Computed values

Crystal & Space group & expt. & Functional & Volume [Å³/atom] \\
\hline
NbNi2Sn & Fm-3m & volume = 14.58 Å³/atom (diffraction) & PET-OMat-S (machine-learned potential) & 14.8 \\